{"formula": "monoclinic TiSiO4", "sg": "P2", "xc": "rigid-ion Morse (force field)", "VRH shear modulus G [GPa]": 23.58, "modulus of elasticity (Hill average) [GPa]": 49.54, "Poisson's ratio (Hill)": 0.051, "vL (polycrystal) [km/s]": 4.471, "transverse acoustic velocity vT in polycrystalline form [km/s]": 3.076, "ΘD (elastic) [K]": 399.5}
{"formula": "monoclinic SbAl5P3As3", "sg": "Cm", "xc": "GFN1-xTB (tight binding)", "VRH shear modulus G [GPa]": 28.88, "modulus of elasticity (Hill average) [GPa]": 76.73, "Poisson's ratio (Hill)": 0.328, "vL (polycrystal) [km/s]": 5.381, "transverse acoustic velocity vT in polycrystalline form [km/s]": 2.720, "ΘD (elastic) [K]": 332.5}
{"formula": "rhombohedral AlBNAs", "sg": "R3m", "xc": "PBEsol", "VRH shear modulus G [GPa]": 103.2, "modulus of elasticity (Hill average) [GPa]": 252.8, "elastic constant C11 [GPa]": 338.0, "elastic constant C12 [GPa]": 72.77, "elastic constant C13 [GPa]": 51.36}
{"formula": "HfSiC2", "sg": "P3m1", "xc": "MACE-MPA-0 (machine-learned potential)", "VRH shear modulus G [GPa]": 22.82, "modulus of elasticity (Hill average) [GPa]": 65.42, "elastic constant C11 [GPa]": 257.2, "elastic constant C12 [GPa]": 135.6, "elastic constant C13 [GPa]": 100.2, "elastic constant C33 [GPa]": 289.9}
{"formula": "NbReB", "sg": "Fmmm", "xc": "SevenNet-l3i5 (machine-learned potential)", "VRH shear modulus G [GPa]": 85.33, "modulus of elasticity (Hill average) [GPa]": 234.8}
{"formula": "α-Ti", "sg": "P63/mmc", "xc": "spline MEAM (force field)", "VRH shear modulus G [GPa]": 47.98, "modulus of elasticity (Hill average) [GPa]": 126.1, "elastic constant C11 [GPa]": 175.6, "elastic constant C12 [GPa]": 97.05, "elastic constant C13 [GPa]": 74.28, "elastic constant C33 [GPa]": 176.1, "measured": "shear modulus = 44.8 GPa (99.0% Ti), Young's modulus = 105 GPa (α, commercially pure), C11 = 160 GPa (single crystal), C12 = 90 GPa (single crystal), C13 = 69 GPa (α, hexagonal close-packed, single crystal, 298 K, adiabatic), C33 = 181 GPa (hcp alpha, single crystal, ultrasonic)"}
{"formula": "cubic Na3CuCl4", "sg": "P-43m", "xc": "MACE-MPA-0 (machine-learned potential)", "VRH shear modulus G [GPa]": 4.68, "modulus of elasticity (Hill average) [GPa]": 13.14, "elastic constant C11 [GPa]": 26.14, "elastic constant C12 [GPa]": 20.93, "elastic constant C44 [GPa]": 6.94}
{"formula": "rhombohedral ordered MoS1.75Se0.25", "sg": "R3m", "xc": "SevenNet-l3i5 (machine-learned potential)", "VRH shear modulus G [GPa]": 9.44, "modulus of elasticity (Hill average) [GPa]": 27.04, "elastic constant C11 [GPa]": 81.84, "elastic constant C12 [GPa]": 60.48, "elastic constant C13 [GPa]": 60.25, "elastic constant C33 [GPa]": 79.37}
{"formula": "fcc In", "xc": "MACE-MPA-0 (machine-learned potential)", "VRH shear modulus G [GPa]": 3.28, "modulus of elasticity (Hill average) [GPa]": 9.47, "elastic constant C11 [GPa]": 31.07, "elastic constant C12 [GPa]": 28.15, "elastic constant C44 [GPa]": 5.58, "Poisson's ratio (Hill)": 0.446, "measured": "In (A6, I4/mmm): shear modulus = 3.68 GPa; In (I4/mmm): Young's modulus = 10.8 GPa (annealed); In (body-centered tetragonal, I4/mmm): Poisson's ratio = 0.441 (293 K)"}
{"formula": "tetragonal Cu2MnPbS4", "sg": "I-42m", "xc": "MACE-MPA-0 (machine-learned potential)", "VRH shear modulus G [GPa]": 8.86, "modulus of elasticity (Hill average) [GPa]": 25.26, "elastic constant C11 [GPa]": 72.34, "elastic constant C12 [GPa]": 55.65, "elastic constant C13 [GPa]": 51.23, "elastic constant C33 [GPa]": 54.99}
{"formula": "rhombohedral PbAs2S2Te2", "sg": "R-3m", "xc": "LDA", "VRH shear modulus G [GPa]": 30.57, "modulus of elasticity (Hill average) [GPa]": 76.45, "elastic constant C11 [GPa]": 111.5, "elastic constant C12 [GPa]": 27.80, "elastic constant C13 [GPa]": 34.19}
{"formula": "cubic CsKMnH6", "sg": "F-43m", "xc": "PET-OMat-S+D3(BJ) (machine-learned potential)", "VRH shear modulus G [GPa]": 5.07, "modulus of elasticity (Hill average) [GPa]": 13.64, "elastic constant C11 [GPa]": 22.57, "elastic constant C12 [GPa]": 10.73, "elastic constant C44 [GPa]": 4.57}
{"formula": "Sc4InN5", "sg": "Immm", "xc": "SevenNet-0 (machine-learned potential)", "VRH shear modulus G [GPa]": 97.33, "modulus of elasticity (Hill average) [GPa]": 249.2, "Poisson's ratio (Hill)": 0.280, "vL (polycrystal) [km/s]": 7.868, "transverse acoustic velocity vT in polycrystalline form [km/s]": 4.347, "ΘD (elastic) [K]": 634.2}
{"formula": "tetragonal In2AlP2As", "sg": "I-4m2", "case": "on the lattice of In2GaP2As", "xc": "PBEsol", "VRH shear modulus G [GPa]": 33.38, "modulus of elasticity (Hill average) [GPa]": 86.31, "elastic constant C11 [GPa]": 123.1, "elastic constant C12 [GPa]": 32.65, "elastic constant C13 [GPa]": 54.32}
{"formula": "antifluorite Mg2Sn", "xc": "PET-OMAD-S (machine-learned potential)", "VRH shear modulus G [GPa]": 21.65, "modulus of elasticity (Hill average) [GPa]": 55.63, "elastic constant C11 [GPa]": 66.40, "elastic constant C12 [GPa]": 31.42, "elastic constant C44 [GPa]": 24.96, "Poisson's ratio (Hill)": 0.285, "measured": "shear modulus = 34.2 GPa (single crystal, isotropic average of measured single-crystal elastic constants), C11 = 82.4 GPa, C12 = 20.8 GPa, C44 = 36.6 GPa"}
{"formula": "monoclinic TiV3O8", "sg": "P2/m", "xc": "SevenNet-0 (machine-learned potential)", "VRH shear modulus G [GPa]": 65.36, "modulus of elasticity (Hill average) [GPa]": 178.6, "Poisson's ratio (Hill)": 0.366, "vL (polycrystal) [km/s]": 8.421, "transverse acoustic velocity vT in polycrystalline form [km/s]": 3.868, "ΘD (elastic) [K]": 594.2}
{"formula": "cubic VC", "sg": "Fm-3m", "case": "on the lattice of TaC", "xc": "SevenNet-l3i5 (machine-learned potential)", "VRH shear modulus G [GPa]": 86.27, "modulus of elasticity (Hill average) [GPa]": 193.2, "elastic constant C11 [GPa]": 188.1, "elastic constant C12 [GPa]": 32.98, "elastic constant C44 [GPa]": 92.64, "Poisson's ratio (Hill)": 0.120, "measured": "unstrained VC (Fm-3m): shear modulus = 163 GPa (polycrystal, 298 K), Young's modulus = 430 GPa (polycrystal, ultrasonic), Poisson's ratio = 0.22 (298 K)"}
{"formula": "monoclinic PdCu4Al4Sn", "sg": "Cm", "xc": "PET-OMat-S (machine-learned potential)", "VRH shear modulus G [GPa]": 48.62, "modulus of elasticity (Hill average) [GPa]": 126.2}
{"formula": "monoclinic Cs6ZnSnTe6", "sg": "Cm", "xc": "PET-OMat-S+D3(BJ) (machine-learned potential)", "VRH shear modulus G [GPa]": 4.18, "modulus of elasticity (Hill average) [GPa]": 11.20}
{"formula": "tetragonal NbNi2In", "sg": "P4/mmm", "xc": "PET-OMat-S (machine-learned potential)", "VRH shear modulus G [GPa]": 41.66, "modulus of elasticity (Hill average) [GPa]": 112.6, "elastic constant C11 [GPa]": 160.4, "elastic constant C12 [GPa]": 127.4, "elastic constant C13 [GPa]": 85.62, "elastic constant C33 [GPa]": 219.1}
{"formula": "LiPt7", "sg": "Fm-3m", "xc": "GFN1-xTB (tight binding)", "VRH shear modulus G [GPa]": 27.73, "modulus of elasticity (Hill average) [GPa]": 79.06, "elastic constant C11 [GPa]": 219.3, "elastic constant C12 [GPa]": 156.0, "elastic constant C44 [GPa]": 25.39, "Poisson's ratio (Hill)": 0.426}
{"formula": "PbZnS2", "sg": "P63mc", "xc": "rVV10", "VRH shear modulus G [GPa]": 16.14, "modulus of elasticity (Hill average) [GPa]": 43.30, "elastic constant C11 [GPa]": 73.84, "elastic constant C12 [GPa]": 36.88, "elastic constant C13 [GPa]": 25.80}
{"formula": "rock-salt HfN", "xc": "MACE-MPA-0 (machine-learned potential)", "VRH shear modulus G [GPa]": 128.6, "modulus of elasticity (Hill average) [GPa]": 335.0, "elastic constant C11 [GPa]": 505.7, "elastic constant C12 [GPa]": 172.2, "elastic constant C44 [GPa]": 107.9, "Poisson's ratio (Hill)": 0.303, "measured": "shear modulus = 174 GPa (rock salt), Young's modulus = 420 GPa (ceramic, 298 K, 5% porosity), C11 = 679 GPa (295 K, neutron scattering), C12 = 119 GPa (295 K, neutron scattering), C44 = 150 GPa (rock salt), Poisson's ratio = 0.25 (cubic)"}
{"formula": "rhombohedral Cd3Be2S5", "sg": "R3m", "xc": "PET-OMat-S (machine-learned potential)", "VRH shear modulus G [GPa]": 22.47, "modulus of elasticity (Hill average) [GPa]": 59.99, "elastic constant C11 [GPa]": 80.95, "elastic constant C12 [GPa]": 43.37, "elastic constant C13 [GPa]": 41.87, "elastic constant C33 [GPa]": 143.5}
{"formula": "cubic Li3Sb", "sg": "Fm-3m", "xc": "LDA", "VRH shear modulus G [GPa]": 32.26, "modulus of elasticity (Hill average) [GPa]": 75.63, "elastic constant C11 [GPa]": 57.05, "elastic constant C12 [GPa]": 29.16, "elastic constant C44 [GPa]": 55.96}
{"formula": "wurtzite AlN", "sg": "P63mc", "xc": "MACE-MPA-0 (machine-learned potential)", "VRH shear modulus G [GPa]": 107.5, "modulus of elasticity (Hill average) [GPa]": 267.7, "elastic constant C11 [GPa]": 360.7, "elastic constant C12 [GPa]": 133.0, "elastic constant C13 [GPa]": 90.20, "elastic constant C33 [GPa]": 262.4, "measured": "shear modulus = 127 GPa (ceramic, hot pressed, 1% porosity), Young's modulus = 345 GPa (298 K), C11 = 410 GPa (wurtzite, 300 K), C12 = 149 GPa, C13 = 98.9 GPa (single crystal, ultrasonic pulse-echo), C33 = 395 GPa (hexagonal, single crystal, 298 K)"}
{"formula": "CdZnCl4", "sg": "P2/m", "xc": "SevenNet-0+D3(BJ) (machine-learned potential)", "VRH shear modulus G [GPa]": 9.90, "modulus of elasticity (Hill average) [GPa]": 25.63, "Poisson's ratio (Hill)": 0.294}
{"formula": "monoclinic ordered HfTa0.5Nb0.5C2", "sg": "C2/m", "xc": "PET-OMat-S (machine-learned potential)", "VRH shear modulus G [GPa]": 183.8, "modulus of elasticity (Hill average) [GPa]": 447.1, "Poisson's ratio (Hill)": 0.216, "vL (polycrystal) [km/s]": 6.538, "transverse acoustic velocity vT in polycrystalline form [km/s]": 3.934, "ΘD (elastic) [K]": 567.9}
{"formula": "trigonal TiCo6Ge3Si3", "sg": "P3m1", "xc": "MACE-MPA-0 (machine-learned potential)", "VRH shear modulus G [GPa]": 93.12, "modulus of elasticity (Hill average) [GPa]": 240.4, "elastic constant C11 [GPa]": 293.0, "elastic constant C12 [GPa]": 116.1, "elastic constant C13 [GPa]": 122.3, "elastic constant C33 [GPa]": 450.0}
{"formula": "WMoO6", "sg": "Cmmm", "xc": "PET-OMat-S (machine-learned potential)", "VRH shear modulus G [GPa]": 105.5, "modulus of elasticity (Hill average) [GPa]": 259.8, "Poisson's ratio (Hill)": 0.231, "vL (polycrystal) [km/s]": 7.721, "transverse acoustic velocity vT in polycrystalline form [km/s]": 4.565, "ΘD (elastic) [K]": 605.1}
{"formula": "chalcopyrite AgGaSe2", "sg": "I-42d", "xc": "PBEsol", "VRH shear modulus G [GPa]": 18.66, "modulus of elasticity (Hill average) [GPa]": 50.77, "elastic constant C11 [GPa]": 79.51, "elastic constant C12 [GPa]": 53.90, "elastic constant C13 [GPa]": 52.39, "measured": "C11 = 80.1 GPa (inelastic neutron scattering), C12 = 51.6 GPa (inelastic neutron scattering), C13 = 52.6 GPa (inelastic neutron scattering)"}
{"formula": "tetragonal ordered SnZr0.5Ti0.5O2S", "sg": "I4mm", "xc": "MACE-MPA-0 (machine-learned potential)", "VRH shear modulus G [GPa]": 34.26, "modulus of elasticity (Hill average) [GPa]": 90.39, "elastic constant C11 [GPa]": 177.2, "elastic constant C12 [GPa]": 37.33, "elastic constant C13 [GPa]": 53.54, "elastic constant C33 [GPa]": 115.9}